Benchmark for LiMoN2 (R3m)

### Lattice constant a
| source | value | notes |
|---|---|---|
| GGA-PBE | 2.902 Å | calculated |
| experiment | 2.867 Å | powder, neutron diffraction |

### Lattice constant c
| source | value | notes |
|---|---|---|
| GGA-PBE | 16.01 Å | calculated |
| experiment | 15.801 Å | powder, neutron diffraction |